Computed values

Mg4Cu15Ag5CdZn15 (R-3m, #166) / r²SCAN / bulk modulus: 111 GPa
Ta2O3F3 (I2_13, #199), (100) surface / r²SCAN / surface energy: 0.87 J/m2
silicon telluride (P-3, #147) / HSE / theoretical least direct gap: 2.74 eV / density: 3.56 g/cm³ / energy above competing phases: -39 meV/atom [measured: Si2Te3 (hexagonal, P-31c): band gap 1.89 eV, density 4.5 g/cm³]
Ag2Au3In (R32, #155) / r²SCAN / formation energy: -0.10 eV/atom
Sc3As2Te (P-3m1, #164), spin-orbit: if heavy / the bands' velocities (r2SCAN, with PBEsol's spin-orbit correction) / plasma energy in r2SCAN: 3.22 eV
RuRh3In4 (P4/mmm, #123) / r2SCAN+rVV10 / volume: 16.2 Å³/atom
Ca3La7Ce3N13 (Cm), (10-4) surface / r²SCAN (remark: may be polar) / surface energy: 0.77 J/m2
KBaCu (P-3m1, #164), spin-orbit: if heavy / linear response in r2SCAN / electron-phonon coupling λ in r2SCAN, with any correction for spin-orbit coupling: 0.21
CoNiSi4 (P4/mmm, #123), (101) surface, ISPIN = 1 / r²SCAN / surface energy: 1.48 J/m2
In3VO4 (P6_3, #173) / r2SCAN+U / density: 4.73 g/cm³ / energy above competing phases: 192 meV/atom
BaTeF6 (P-1, #2) / r2SCAN+rVV10 / volume: 14.6 Å³/atom [measured: BaTeF6 (Fdd2): volume 16.11 Å³/atom (diffraction)]
Mg2TiCl6 (Pnnm, #58), temperature: 300, grain: 20 / Boltzmann equation in r2SCAN+U+rVV10 (remark: without scattering by spins) / mean lattice thermal conductivity at 300 K by the Boltzmann equation in r2SCAN+U: 3.53 W/(m K) / lattice thermal conductivity in its worst direction at 300 K by the Boltzmann equation in r2SCAN+U: 3.02 W/(m K) / ratio of the best direction's lattice thermal conductivity to the worst's at 300 K by the Boltzmann equation in r2SCAN+U: 1.35 / mean lattice thermal conductivity in r2SCAN+U with dispersion forces at 300 K in grains of 20 nm: 2.3 W/(m K)
Li5Ag(PO4)2 (Pm) / r²SCAN / magnetic moment: 0.00 μB/atom
Pd7Ga2O10 (C2/m, #12) / a learned potential, on a structure that the potential relaxed and DFT didn't / volume by a learned potential, on a structure that it relaxed and DFT didn't: 12.09 Å³ per atom / formation energy by a learned potential, on a structure that it relaxed and DFT didn't: -0.990 eV per atom / energy above rivals by a learned potential, on a structure that it relaxed and DFT didn't: 44 meV per atom
Rb7Na3Er4(IO3)F21 (R3m, #160), gap: G0W0 / the Bethe-Salpeter equation (on r2SCAN's bands) / binding energy of the lowest singlet exciton by the Bethe-Salpeter equation: 2.225 eV / height of the first bright exciton above the lowest singlet: 0.000 meV / separation of the lowest singlet from the first that isn't dark: 0.000 meV / height of the lowest singlet exciton above the lowest triplet: 1082.8 meV
kesterite Ag2CdSnSe4 / r²SCAN / density: 5.64 g/cm³ / energy above competing phases: -12 meV/atom / cohesive energy: 2.94 eV/atom [measured: Ag2CdSnSe4 (orthorhombic, Cmc21): density 5.821 g/cm³ (calculated from X-ray cell)]